Simulation summary

CdSnO$_{3}$ in No. 62
functional: HSE06
calculated band-gap energy: 2.57 eV
measured: band gap 3.0 eV (powder)

BaLaYMgPo$_{5}$ in No. 36
functional: r2SCAN+rVV10
calculated band-gap energy: 0.91 eV

MgZn3Te4 in Pnma
functional: HSE06
calculated band-gap energy: 2.44 eV
measured: MgZn3Te4 (alloy, F-43m): band gap 2.4 eV (UV-vis-NIR transmittance)

Sc$_{2}$O$_{2}$S in No. 194
functional: DD-r2SCANH
calculated band-gap energy: 3.59 eV

Ga9Al7O24 in R3
functional: HSE06
calculated band-gap energy: 5.72 eV

HfCr$_{2}$Ga$_{4}$ in No. 139
functional: r²SCAN
calculated band-gap energy: 0.00 eV

Be$_{4}$P$_{6}$N$_{12}$S in No. 8
functional: HSE06
calculated band-gap energy: 4.66 eV

SD-Li$_{2}$PO$_{2}$N
functional: DD-r2SCANH
calculated band-gap energy: 9.54 eV

TlScF4 in C2/c
functional: DD-r2SCANH with spin-orbit coupling
calculated band-gap energy: 6.72 eV

Rb2O in P-3m1
functional: HSE06+D3
calculated band-gap energy: 2.22 eV

Mn$_{4}$Rh$_{7}$Ge$_{6}$ in No. 229
functional: r²SCAN
calculated band-gap energy: 0.00 eV

Tl$_{3}$GaS$_{3}$ in No. 15
functional: HSE06
calculated band-gap energy: 1.87 eV

zinc-blende CuI
functional: HSE06
calculated band-gap energy: 2.72 eV
measured: band gap 2.95 eV

PrPdP in No. 194
functional: r²SCAN
remark: 4f levels left out
calculated band-gap energy: 0.00 eV

Be$_{3}$N$_{2}$ in No. 194
functional: HSE06
calculated band-gap energy: 4.64 eV
measured: Be3N2 (Ia-3): band gap 3.8 eV (film, ellipsometry)

SrSi$_{2}$B$_{2}$O$_{8}$ in No. 62
functional: r²SCAN
calculated band-gap energy: 6.27 eV

LiC$_{2}$ in No. 191
functional: PBE
calculated band-gap energy: 0.00 eV

Ti$_{5}$Sn$_{3}$ in No. 193
functional: r²SCAN
calculated band-gap energy: 0.00 eV

InIO$_{5}$ in No. 15
functional: HSE06+D3
calculated band-gap energy: 2.55 eV

CsAuF$_{6}$ in No. 166
functional: DD-r2SCANH with spin-orbit coupling
calculated band-gap energy: 7.49 eV

Li$_{2}$MgPb in No. 225
functional: r²SCAN
calculated band-gap energy: 0.00 eV

Li$_{6}$SnGe$_{2}$O$_{9}$ in No. 5
functional: r²SCAN
calculated band-gap energy: 4.75 eV

NaBa$_{2}$VO$_{5}$ in No. 9
functional: r²SCAN
calculated band-gap energy: 2.23 eV

LuAgTe2 in R-3m
functional: r2SCAN+rVV10
calculated band-gap energy: 1.05 eV

PtIrCl7F in C2
functional: HSE06
calculated band-gap energy: 2.52 eV

ThSnI6 in P-31c
functional: HSE06
calculated band-gap energy: 2.34 eV

Li5ScO4 in P2/m
functional: HSE06
calculated band-gap energy: 5.72 eV

CdBrCl in No. 10
functional: HSE06
calculated band-gap energy: 4.21 eV

TbRhSi3 in I4mm
functional: r²SCAN
remark: 4f levels left out
calculated band-gap energy: 0.00 eV

Ra2SrTeO6 in Fm-3m
functional: HSE06
calculated band-gap energy: 4.97 eV

ScNbN$_{2}$Br$_{2}$ in No. 13
functional: HSE06
calculated band-gap energy: 2.47 eV

defect chalcopyrite HgAl$_{2}$S$_{4}$
functional: HSE06
calculated band-gap energy: 3.14 eV